Calculated properties

Crystal & Space group & Case & observed & Method & Remark & Result \\
\hline
SnPbAuI7 & P1 & - & - & r2SCAN meta-GGA & - & density 5.747 g/cm³; mean distance to the nearest neighbour 2.881 Å; lattice constant a 4.656 Å; lattice constant b 7.613 Å; lattice constant c 12.42 Å; mean distance from Pb to its 8 nearest neighbours 3.447 Å \\
AgZn2GaSe4 & I-42m & +2.4% strain applied along the [110] axis & - & r2SCAN meta-GGA & - & energy relative to the unstrained cell 2.765 meV/atom; uniaxial stress, positive in tension 1.546 GPa \\
Gd3AlC & Pm-3m & -2.4% biaxial strain in the (001) plane & - & GGA-PBEsol & - & density of states within about 0.2 eV of the Fermi level 0.525 states/eV per atom; spin polarisation near the Fermi level -16.70 %; largest spin moment on one atom 6.939 μB; energy relative to the unstrained cell 15.00 meV/atom; mean in-plane stress, positive in tension -4.501 GPa \\
HgCdC4N4S4 & I-4 & +1.5% strain applied along the [100] axis & - & GGA-PBEsol & - & static permittivity 5.9 \\
MgCo2In & Fm-3m & - & - & SevenNet-l3i5 (machine-learned potential) & - & bulk modulus 116 GPa \\
Ga8TeSe7 & P3m1 & -0.75% strain applied along the [11-20] axis & - & rVV10 & - & computed smallest direct gap 0.215 eV \\
Si3C2 & Cm & - & - & GFN1-xTB (tight binding) & - & density of states within about 0.2 eV of the Fermi level 0.217 states/eV per atom \\
HfSi2S6 & P-31m & - & - & rev-vdW-DF2 & - & volume 20.0 Å³ per atom \\
Au5Ni & P4/mmm & - & - & EAM (force field) & - & bulk modulus 160 GPa \\
MnFe3Au2C2 & Pm & - & - & PET-OMat-S (machine-learned potential) & - & volume 11.7 Å³ per atom \\
Rb2YScSe4 & P2/m & -1.2% uniaxial strain along [001] & - & r2SCAN meta-GGA & - & volume 29.0 Å³ per atom \\
CrNi5 & P-62m & - & - & GGA-PBEsol & without LO-TO splitting & top optical phonon 314 cm⁻¹ \\
Sr4SeTe3 & Cmmm & - & - & PET-OMat-S (machine-learned potential) & - & shear modulus (Hill average) 21.33 GPa; Young's modulus (Hill average) 52.90 GPa; Poisson's ratio (Hill average) 0.240; longitudinal speed of sound in a polycrystal 3.664 km/s; transverse speed of sound in a polycrystal 2.144 km/s; elastic Debye temperature 213.7 K \\
Pb2CdSnTe4 & R3m & +1% uniaxial strain along [0001] & - & r2SCAN meta-GGA & without LO-TO splitting & top optical phonon 129 cm⁻¹ \\
V3C4 & Immm & - & - & GGA-PBEsol & without LO-TO splitting & top optical phonon 842 cm⁻¹ \\
hexagonal delafossite YCuO2 & - & - & YCuO2 (phase not stated): optical gap = 3.5 eV & HSE06 hybrid DFT & - & computed band gap 3.94 eV \\
SrYGa4 & I-4m2 & - & - & SevenNet-0 (machine-learned potential) & - & energy of formation -0.55 eV per atom \\
Cd5OTe4 & I-4m2 & - & - & r2SCAN meta-GGA & - & volume 30.0 Å³ per atom \\
RbZnScBr6 & P312 & - & - & r2SCAN meta-GGA & without LO-TO splitting & top optical phonon 262 cm⁻¹ \\
IrNiSi2 & Pmm2 & - & - & BLYP & - & volume 13.6 Å³ per atom \\
In5Al2P4As3 & R3m & +1.6% biaxial strain in the (0001) plane & - & HSE06 hybrid DFT & - & computed band gap 1.22 eV \\
MgCd4Se3Te2 & R3m & - & - & rVV10 & doubtful: the gap is so narrow that the bands may be crossed or inverted & computed band gap 0.13 eV \\
Ti2ZnGa & I4/mmm & - & - & HSE06 hybrid DFT & - & density of states within about 0.2 eV of the Fermi level 0.611 states/eV per atom; mean Fermi velocity 3.993 10⁵ m/s; shear modulus (Hill average) 52.09 GPa; Young's modulus (Hill average) 136.9 GPa; elastic constant C11 198.2 GPa; elastic constant C12 69.52 GPa \\
ReIr3 & P63/mmc & - & - & AM05 & doubtful & density of states within about 0.2 eV of the Fermi level 0.757 states/eV per atom \\
SrRhO6I & P312 & - & - & PBEsol+U & without LO-TO splitting & top optical phonon 656 cm⁻¹ \\
NiPd5Ag2 & P2/m & - & - & optB86b-vdW+SOC & - & density of states within about 0.2 eV of the Fermi level 1.299 states/eV per atom; largest spin moment on one atom 0.905 μB; largest orbital moment on one atom, in size 0.120 μB \\
cubic CaZrF6 & Fm-3m & +2.4% biaxial strain in the (001) plane & - & r2SCAN meta-GGA & - & lowest optical phonon at the zone centre (negative if imaginary) 53.08 cm⁻¹; mean electronic relative permittivity 1.870; long-wavelength refractive index (mean over directions) 1.368; birefringence (extraordinary less ordinary index) 0.001 \\
SrPt3P & P4mm & - & - & HSE06 hybrid DFT & - & density of states within about 0.2 eV of the Fermi level 0.499 states/eV per atom; shear modulus (Hill average) 22.46 GPa; Young's modulus (Hill average) 63.81 GPa; elastic constant C11 176.5 GPa; elastic constant C12 76.95 GPa; elastic constant C13 134.8 GPa \\
D022 NbPd3 & - & under biaxial strain of -1% in the (110) plane & unstrained NbPd3 (I4/mmm): volume = 14.90 Å³/atom (diffraction) & GGA-PBEsol & - & volume 14.8 Å³ per atom \\
LiTlS & P3m1 & - & - & GGA-PBEsol & - & static permittivity 15.4 \\
CsLiMnTe2 & I-4m2 & - & - & HSEsol & not the ground state & net moment 1.00 μB per atom \\
Zr4SnPN2 & P-6m2 & - & - & AM05 & - & density of states within about 0.2 eV of the Fermi level 0.338 states/eV per atom \\